Computed values

crystal	symmetry	method	remark	result	measured
Tl3GdI6 (thallium gadolinium iodide)	C2, monoclinic	HSE06 hybrid DFT	-	calculated minimum direct energy gap 3.74 eV; calculated band gap including spin-orbit coupling 3.33 eV	-
rhombohedral NdOF	R-3m	HSE06 hybrid DFT	4f levels left out	calculated minimum direct energy gap 6.03 eV; calculated band gap including spin-orbit coupling 6.01 eV	-
zinc-blende indium monophosphide	-	HSE06 hybrid DFT	-	calculated minimum direct energy gap 1.42 eV; calculated band gap including spin-orbit coupling 1.38 eV	band gap = 1.34 eV (298 K), band gap = 1.35 eV (sphalerite, at Γ)
SiAsS	P-1, triclinic	HSE06 hybrid DFT	-	calculated minimum direct energy gap 2.53 eV	-
Cs2SiSe4	C2/m	HSE06 hybrid DFT	-	calculated minimum direct energy gap 2.98 eV	-
Sr2PoO	R-3m, rhombohedral	HSE06 hybrid DFT	-	calculated minimum direct energy gap 1.08 eV	-
zircon-type ScAsO4	I41/amd	HSE06 hybrid DFT	-	calculated minimum direct energy gap 5.99 eV; calculated band gap including spin-orbit coupling 5.99 eV	-
ZnSnSbP	I212121	r²SCAN+rVV10	-	calculated minimum direct energy gap 0.15 eV	-
alpha-dimanganese trioxide	Pbca, orthorhombic	r²SCAN+U	-	calculated minimum direct energy gap 0.11 eV	Mn2O3 (ζ, perovskite, P-1): band gap = 0.45 eV (direct)
LaOS	Cmce, orthorhombic	HSE06 hybrid DFT	-	calculated minimum direct energy gap 3.07 eV; calculated band gap including spin-orbit coupling 2.50 eV	optical gap = 2.56 eV (the onset of absorption within the sulphur pairs, at an unstated temperature, by diffuse reflectance, on a powder)
Ba2PdH4	Pnma	HSE06 hybrid DFT	-	calculated minimum direct energy gap 2.47 eV	-
Cu2BeSiTe4	I-42m, tetragonal	HSE06+D3	-	calculated minimum direct energy gap 1.16 eV; calculated band gap including spin-orbit coupling 0.69 eV; density 5.85 g cm⁻³; E_compound − E_competing phases 17 meV per atom	-
Ba3Zn3(TeO6)(PO4)2	P321, trigonal	HSE06 hybrid DFT	-	calculated minimum direct energy gap 5.12 eV; calculated band gap including spin-orbit coupling 5.05 eV; density 5.09 g cm⁻³; E_compound − E_competing phases -22 meV per atom	-
Sr3Sc4O9 (strontium scandium oxide)	R3, rhombohedral	HSE06 hybrid DFT	-	calculated minimum direct energy gap 5.17 eV; density 4.46 g cm⁻³; E_compound − E_competing phases 37 meV per atom	-
Bi4MgTe7 (bismuth magnesium telluride)	P-3m1, trigonal	HSE06 hybrid DFT	-	calculated minimum direct energy gap 0.84 eV; calculated band gap including spin-orbit coupling 0.12 eV	-
magnesium zirconium trioxide (MgZrO3)	R32, rhombohedral	HSE06 hybrid DFT	-	calculated minimum direct energy gap 5.93 eV	-
YSc3O6 (yttrium scandium oxide)	P2_1/m, monoclinic	HSE06 hybrid DFT	-	calculated minimum direct energy gap 4.27 eV; calculated band gap including spin-orbit coupling 4.27 eV	-
Na2AuSb	Cmcm	HSE06 hybrid DFT	-	calculated minimum direct energy gap 0.72 eV; calculated band gap including spin-orbit coupling 0.53 eV	-
MgAl2GeN4	Pmn2_1, orthorhombic	HSE06 hybrid DFT	-	calculated minimum direct energy gap 4.88 eV; calculated band gap including spin-orbit coupling 4.88 eV	-
GdBiSe3 (gadolinium bismuth selenide)	R3m, rhombohedral	HSE06 hybrid DFT	-	calculated minimum direct energy gap 1.59 eV	-
Ba3HfTa4O15	P4/mbm	HSE06 hybrid DFT	-	calculated minimum direct energy gap 3.80 eV	-
Na2HgSe2 (sodium mercury selenide)	I4/mmm, tetragonal	HSE06 hybrid DFT	-	calculated minimum direct energy gap 2.36 eV	-
Zn12ThSi5O24	P1, triclinic	r²SCANh	-	calculated minimum direct energy gap 3.65 eV; calculated band gap including spin-orbit coupling 3.42 eV; density 4.77 g cm⁻³; E_compound − E_competing phases 87 meV per atom	-
1T-PtS2	P-3m1	r²SCANh	-	calculated minimum direct energy gap 2.05 eV; calculated band gap including spin-orbit coupling 1.94 eV; density 6.94 g cm⁻³; E_compound − E_competing phases -60 meV per atom	band gap = 0.95 eV (layer-type structure), density = 7.66 g/cm³ (hexagonal, powder)
Na3AsSe3	P2_13, cubic	HSE06 hybrid DFT	-	calculated minimum direct energy gap 2.88 eV; calculated band gap including spin-orbit coupling 2.74 eV	-
Mg2ZnO3	P-3m1	HSEsol	-	calculated minimum direct energy gap 5.20 eV; density 4.86 g cm⁻³	-
LiMgAlF6 (lithium magnesium aluminum fluoride)	P321, trigonal	HSE06 hybrid DFT	-	calculated minimum direct energy gap 10.38 eV	-
V4S9Br4	P4/nmm, tetragonal	HSE06 hybrid DFT	-	calculated minimum direct energy gap 1.67 eV	-
AgZn2InS4 (silver zinc indium sulfide)	I-42m, tetragonal	HSE06 hybrid DFT	-	calculated minimum direct energy gap 2.21 eV; calculated band gap including spin-orbit coupling 2.20 eV	Ag0.5In0.5ZnS2 (alloy): optical gap = 1.95 eV (solid solution of ZnS and AgInS2)
CuGeAsTe	Pca2_1, orthorhombic	HSE06 hybrid DFT	-	calculated minimum direct energy gap 0.35 eV; calculated band gap including spin-orbit coupling 0.21 eV	-
MgAl(HPO4)(PO4)·2H2O	P2_1, monoclinic	r2SCAN meta-GGA	-	calculated minimum direct energy gap 6.09 eV	-
RbCu3S2 (rubidium copper sulfide)	C2/m, monoclinic	HSEsol	-	calculated minimum direct energy gap 1.53 eV; density 5.16 g cm⁻³; E_compound − E_competing phases 11 meV per atom	-